Calculated properties

crystal & space group & case & theory & volume [Å³/atom] & measured \\
\hline
Sc3AlN4 & I4/mmm & -1% biaxial strain in the (001) plane & PBEsol & 10.4 & - \\
cubic zirconium carbide & - & (001) plane strained biaxially by +2.25% & PET-OMAD-S (machine-learned potential) & 13.2 & unstrained ZrC (Fm-3m): volume = 12.98 Å³/atom (298 K, diffraction) \\